Simulation summary

PET-MAD-S 1.6 (machine-learned potential) run on Ga₄Sn₂TeS [I4̄, tetragonal] finished: shear modulus (Hill average) = 22.21 GPa, Young's modulus (Hill average) = 56.62 GPa, highest zone-centre vibration of the computed cell = 238.7 cm⁻¹, energy of mixing from Ga2SnTe and Ga2SnS in the I-42d structure = 13.08 meV/atom, Poisson's ratio (Hill average) = 0.275, longitudinal speed of sound in a polycrystal = 3.753 km/s
AM05 run on tantalum(V) oxide [Pmmn, orthorhombic], (001)-plane biaxial strain: -2% finished: calculated smallest direct gap = 3.259 eV [experiment: unstrained Ta2O5 (Amm2): band gap = 4.0 eV (powder, diffuse reflectance)]
HSE06 run on Ni2PtAg3Bi6 [R-3], +0.5% biaxial strain in the (0001) plane finished: volume = 23.3 Å³/atom
HISS run on InGaY₄Sb₆ [Cm, monoclinic] finished: volume = 34.8 Å³/atom
HSE06 run on scandium dioxide [P1̄, triclinic], under uniaxial strain of +2% in the [001] direction finished: calculated band gap = 0.00 eV
MACE-MPA-0 (machine-learned potential) run on CsCl-type RhMn, fixed RhGa cell (remark: without LO-TO splitting) finished: highest zone-center phonon = 201 cm-1
r2SCAN run on CsLiSeO₄ [F4̄3m, cubic] finished: formation energy = -1.56 eV/atom
LDA run on CaS2 [C2/c] (remark: doubtful) finished: electron effective mass = 0.25 m_e
LDA run on Nb₃Rh [Fm3̄m, cubic] finished: volume = 16.0 Å³/atom [experiment: Nb3Rh (Pm-3n): volume = 16.73 Å³/atom (diffraction)]
PBEsol run on Pb₅Se₄Te [R3m, rhombohedral] finished: electron effective mass = 0.35 m_e
HSE06 run on LiYAg₂P₂ [P3̄m1, trigonal] finished: formation energy = -0.75 eV/atom
RS-DDH run on Zn₂Mg₂SeTe₃ [R3m, rhombohedral], +2% [112̄0] uniaxial strain, lateral dimensions fixed finished: calculated band gap = 2.40 eV
LAK run on ZnIr₂S₄ [Fd3̄m, cubic] finished: calculated band gap = 1.50 eV
PET-OMAD-S (machine-learned potential) run on ZnGa3Si4 [Imm2] finished: volume = 16.5 Å³/atom
SevenNet-0 (machine-learned potential) run on LaAgO [P4/nmm, tetragonal] finished: elastic constant C44 = 2.33 GPa, Poisson's ratio (Hill average) = 0.417, longitudinal speed of sound in a polycrystal = 3.262 km/s, transverse speed of sound in a polycrystal = 1.231 km/s, elastic Debye temperature = 148.2 K
r2SCAN run on Ti₂Pd [Fmmm, orthorhombic] finished: volume = 15.9 Å³/atom [experiment: Ti2Pd (I4/mmm): volume = 16.00 Å³/atom (diffraction)]
HSEsol run on VCuAs [P4/nmm, tetragonal] finished: calculated band gap = 0.00 eV
vdW-DF-cx run on Co₄Ti₃Ni [Im3̄m, cubic] finished: volume = 11.9 Å³/atom
r²SCAN+D3(BJ) run on diphosphorus trisulfide [Pnma, orthorhombic] finished: calculated band gap = 0.86 eV
HSE06+D3(BJ) run on gallium(I) chloride [Cmcm, orthorhombic] (remark: doubtful: it relaxed to a cell whose proportions differ from the given one's by over 8%) finished: volume = 25.2 Å³/atom
TM run on Cu₃TaS₃Te [R3m, rhombohedral], strained +1.12% in shear between [0001] and [11̄00] finished: energy relative to the unstrained cell = 0.309 meV/atom, shear stress = 0.381 GPa
HSE06 run on infinite-layer SrCuO₂ [P4/mmm, tetragonal], strained +4.5% in shear between [110] and [001] finished: density of states within about 0.2 eV of the Fermi level = 0.140 states/eV per atom, energy relative to the unstrained cell = 4.215 meV/atom, shear stress = 2.278 GPa
PBEsol run on Ga₂AlPSb₂ [Imm2, orthorhombic] finished: formation energy = -0.18 eV/atom
HSE06+D3(BJ) run on TlSnSe₃ [P3̄1m, trigonal] finished: density of states within about 0.2 eV of the Fermi level = 0.051 states/eV per atom